Computed values

Crystal & Space group & System & Functional & Mean atomic volume [Å³/atom] & measured \\
\hline
trigonal Al₃B₃As₄Sb₂ & #156 & - & r2SCAN+SOC & 20.0 & - \\
Si & Ia-3 & - & modified Tersoff (force field) & 18.1 & volume 18.26 Å³/atom (diffraction) \\
rhombohedral KCuCl₂ & #166 & +2% biaxial strain parallel to (0001) & WC & 35.7 & - \\
2H-SiGe & - & under 2 GPa & PET-MAD-S 1.6 (machine-learned potential) & 20.9 & - \\